SnSi5C4Ge2 in P3m1 by DFT (r2SCAN) → V/N 14.4 Å³/atom
InAl3P2As2 in R3m, rhombohedral, under an applied pressure of 1 GPa by PBE+D3 → V/N 23.2 Å³/atom
ScCu2InO4 in C2/m, -1.5% biaxial strain in the (010) plane by DFT (LDA) → V/N 12.7 Å³/atom
SnGe2Si in Cm, R3m order with 25% unlike pairs by DFT (LDA) → V/N 23.9 Å³/atom
SrZn2 in Cmmm, orthorhombic by PET-OMat-S (machine-learned potential) → V/N 25.8 Å³/atom; vs lab value: SrZn2 (Imma): volume = 24.28 Å³/atom (diffraction)
Mo2S2SeTe in P3m1, trigonal, biaxial ε∥ = -1.2%, (0001) plane by DFT (LDA) → V/N 18.9 Å³/atom
WMoS3Te in P3m1, -4.5% biaxial strain in the (0001) plane by DFT (LDA) → V/N 17.3 Å³/atom
TaVS5 in I4mm, tetragonal, under an applied pressure of 2 GPa by DFT (PBE) → V/N 30.8 Å³/atom
NbMoW2S4Se4 in P-6m2, hexagonal by GFN1-xTB (tight binding) → V/N 17.7 Å³/atom
tetragonal HfO2, biaxial ε∥ = -1%, (001) plane by CHGNet 0.3.0 (machine-learned potential) → V/N 11.2 Å³/atom; vs lab value: unstrained HfO2 (P21/c): volume = 11.53 Å³/atom (diffraction)
Ag3In3Bi2 in Pm, at 1.5 GPa by DFT (PBEsol) → V/N 23.1 Å³/atom
Sn2SiGe3 in P3m1, trigonal, biaxial ε∥ = -0.75%, (0001) plane by PET-OMAD-S (machine-learned potential) → V/N 25.7 Å³/atom
MgZn3Se2Te2 in P3m1, trigonal, biaxial ε∥ = +0.8%, (0001) plane by PET-OMat-S (machine-learned potential) → V/N 27.9 Å³/atom
GeHfO3 in Amm2, orthorhombic by DFT (r2SCAN) → V/N 13.7 Å³/atom
CuSn3O4 in P4mm, tetragonal, biaxial ε∥ = +2%, (001) plane by vdW-DF-cx → V/N 16.7 Å³/atom
ScInO3 in Cm by MACE-MPA-0 (machine-learned potential) → V/N 13.0 Å³/atom
Ge3SiO8 in P2, monoclinic, biaxial ε∥ = -0.5%, (001) plane by PET-OMat-S (machine-learned potential) → V/N 9.0 Å³/atom
NaFeAs in P4/nmm, tetragonal, +2% [001] uniaxial strain by WC (remark: doubtful) → V/N 17.4 Å³/atom
SnGe4Se5 in Cm, monoclinic by MACE-MPA-0 (machine-learned potential) → V/N 24.6 Å³/atom
SnSi3 in Fmm2, orthorhombic, +1% [001] uniaxial strain by GFN1-xTB (tight binding) → V/N 25.5 Å³/atom
Ti2SiGe in Pmmm, orthorhombic, biaxial ε∥ = +1.2%, (100) plane by DFT (PBE) → V/N 15.7 Å³/atom
GeSi2 in Cm, monoclinic by GFN1-xTB (tight binding) → V/N 24.4 Å³/atom
W2MoReTe8 in Pm, at 6 GPa by PBE+D3(BJ) → V/N 22.4 Å³/atom
Sn2ZrTiO4S2 in I4mm, tetragonal by DFT (LDA) → V/N 16.3 Å³/atom
Sn2Te3S in R-3m, rhombohedral by DFT (LDA) → V/N 28.8 Å³/atom
CaZnAsI in Pmm2, orthorhombic by PBE+SOC → V/N 36.0 Å³/atom
BaAu2 in P6/mmm, hexagonal by PET-MAD-S 1.6 (machine-learned potential) → V/N 28.2 Å³/atom; vs lab value: volume = 27.44 Å³/atom (diffraction)
Fe9Co7 in Pm-3m, cubic, -0.8% [110] uniaxial strain by MEAM (force field) → V/N 11.6 Å³/atom
rock-salt AgCl in Fm-3m, cubic, biaxial ε∥ = +1.5%, (110) plane by DFT (PBE) → V/N 22.2 Å³/atom; vs lab value: unstrained AgCl (Fm-3m): volume = 21.33 Å³/atom (diffraction)
Cr2O3 in R-3c by DFT (LDA) → V/N 8.9 Å³/atom; vs lab value: volume = 9.64 Å³/atom (298 K, diffraction)
Ag3Cu5O4 in Cm, monoclinic, biaxial ε∥ = +3%, (001) plane by CHGNet 0.3.0+D3(BJ) (machine-learned potential) → V/N 14.2 Å³/atom
Fe2CoPd2Ni in Amm2, -1.5% uniaxial strain along [010] by EAM (force field) → V/N 12.7 Å³/atom